We ran r2SCAN on ferroelectric LiTaO3 [R3c] and found that its calculated least direct gap is 4.34 eV. In experiments on it, the smallest direct gap is 4.9 eV (298 K).

We ran r²SCAN+rVV10 on hexagonal Hf₅Sn₃ [P6₃/mcm, No. 193] and found that its cohesive energy is 5.95 eV per atom.

We ran LAK on CsCl-type thallium bromide and found that its energy of formation is -1.08 eV per atom. Measurements on it find a formation enthalpy of -173.2 kJ/mol (298.15 K).

We ran r2SCAN on Heusler Pd₂ZrSn and found that its lattice constant a is 6.593 Å. Experimentally, it has a = 6.561 Å (cubic MnCu2Al-type full Heusler, 300 K, powder XRD).

When zinc-blende copper(I) chloride [F4̄3m, No. 216] is calculated with r2SCAN, the energy of formation is -0.54 eV per atom. Experiment gives it a formation enthalpy of -137.2 kJ/mol, or -0.711 eV/atom (nantokite, 298 K).

When fct iron platinum is calculated with PBE+D3, the lattice constant a is 2.727 Å and the lattice constant c is 3.638 Å. Measurements on it find a = 2.722, c = 3.7 Å (diffraction).

We ran r²SCAN+D3, Reuss's bound, as under hydrostatic pressure on monoclinic cesium dihydrogen phosphate (CsH₂PO₄) [P2₁/m, No. 11] and found that its bulk modulus is 24 GPa.

We ran TASK on hexagonal Bi₃(TeO₆)(BO₃) [P6₃, No. 173] (r2SCAN-optimized structure) and found that its calculated least direct gap is 4.27 eV.

When hexagonal LaCu₂ [P6/mmm, No. 191] is calculated with MS2, the energy of formation is -0.16 eV per atom.

We ran SCAN on cubic thallium manganese chloride and found that its calculated least direct gap is 3.56 eV.

We ran r²SCAN0 on skutterudite rhodium triantimonide and found that its isotropic shear modulus is 70.4 GPa, its isotropic Young's modulus is 174 GPa, its isotropic Poisson's ratio is 0.235, its elastic constant C11 is 223 GPa, its elastic constant C12 is 53.0 GPa and its elastic constant C13 is 53.0 GPa.

When Heusler Rh₂MnSn is calculated with rev-vdW-DF2 (remark: in its own antiferromagnetic order), the net moment is 0.00 μB per atom. Experiment gives it a saturation moment per atom of 0.775 μB (Heusler, 5 K).